Computed values

When ZrO2 (space group P42/nmc) (-1.2% uniaxial strain along [001]) is calculated with RPBE (remark: without LO-TO splitting), the maximum zone-center phonon frequency (no LO-TO splitting) is 615 cm^-1. Measurements on unstrained ZrO2 (tetragonal, P42/nmc) find a highest zone-centre phonon of 648 cm⁻¹ (powder, Raman spectroscopy).

We ran PBEsol on Cr1 H3 K1 (space group No. 221) (remark: without LO-TO splitting) and found that its maximum zone-center phonon frequency (no LO-TO splitting) is 1095 cm^-1.